GFN1-xTB (tight binding) run on 2H-WS2 [P63/mmc, no. 194] (remark: doubtful: it relaxed to a cell whose proportions differ from the given one's by over 8%) finished: volume = 17.1 Å³ per atom [experiment: volume = 17.68 Å³/atom (diffraction)]
r²SCAN+SOC run on Hf2PbBaO6 [P4/mmm, no. 123] finished: volume = 14.3 Å³ per atom
PBE run on HfSO5 [Pnma, no. 62] finished: volume = 16.3 Å³ per atom
PET-OMat-S (machine-learned potential) run on CoIr2Ru3 [C2/m, no. 12], (100) plane strained biaxially by -0.5% finished: volume = 13.4 Å³ per atom
PBEsol run on TiVCN [R3m] finished: volume = 9.1 Å³ per atom
PBE run on RhCu5Al2 [R-3m] finished: volume = 12.9 Å³ per atom
GFN1-xTB (tight binding) run on AlGa3N4 [Cm, no. 8], (001) plane strained biaxially by +1% finished: volume = 12.9 Å³ per atom
PET-OMat-S (machine-learned potential) run on Ge3Sn3N8 [Pm, no. 6], under uniaxial strain of +2% in the [001] direction finished: volume = 14.9 Å³ per atom
r²SCAN run on MgKH3 [Pm-3m, no. 221], (001) plane strained biaxially by +0.75% finished: volume = 12.8 Å³ per atom [experiment: unstrained MgKH3 (Pm-3m): volume = 13.04 Å³/atom (diffraction)]
PBE+D3(BJ) run on HfPtTe4 [P2/m] finished: volume = 27.0 Å³ per atom
PBE run on Zr3CN2 [C2/m] finished: volume = 12.4 Å³ per atom
MACE-MPA-0+D3(BJ) (machine-learned potential) run on Ta2Mo2O11 [R-3m], at 8 GPa finished: volume = 13.3 Å³ per atom
r²SCAN run on Sn2GeSi2 [Imm2, no. 44] finished: volume = 26.1 Å³ per atom
RPBE run on Ga2Fe [P4/mmm, no. 123] finished: volume = 15.6 Å³ per atom
PET-OMAD-S+D3(BJ) (machine-learned potential) run on GaInAl2O6 [R3, no. 146], under uniaxial strain of +1.6% in the [11-20] direction finished: volume = 9.6 Å³ per atom
PBEsol run on Ga2Al2P2AsSb [Cm, no. 8], (100) plane strained biaxially by -1% finished: volume = 22.5 Å³ per atom
LDA run on AlB5P6 [Amm2, no. 38] finished: volume = 16.4 Å³ per atom
SevenNet-l3i5 (machine-learned potential) run on Cu2La2SrO6 [I4/mmm, no. 139] finished: volume = 13.6 Å³ per atom
EAM (force field) run on PtCuAl4 [Cmmm], at 6 GPa finished: volume = 16.1 Å³ per atom
PBEsol run on MnRuAs [P-62m], at 4.5 GPa finished: volume = 13.9 Å³ per atom [experiment: MnRuAs (P-62m) at ambient pressure: volume = 14.76 Å³/atom (diffraction)]
MACE-MPA-0 (machine-learned potential) run on HfTiSi4 [Amm2], -2.4% biaxial strain in the (010) plane finished: volume = 14.8 Å³ per atom
PET-OMat-S (machine-learned potential) run on CoNi3Ge4 [Pm], -1.2% biaxial strain in the (001) plane finished: volume = 13.4 Å³ per atom
MACE-MPA-0 (machine-learned potential) run on rock-salt InN [Fm-3m], -0.8% uniaxial strain along [001] finished: volume = 12.9 Å³ per atom [experiment: unstrained InN (P63mc): volume = 15.39 Å³/atom (diffraction)]
PBEsol run on Co5Pd3 [Pm], +1% biaxial strain in the (100) plane finished: volume = 12.3 Å³ per atom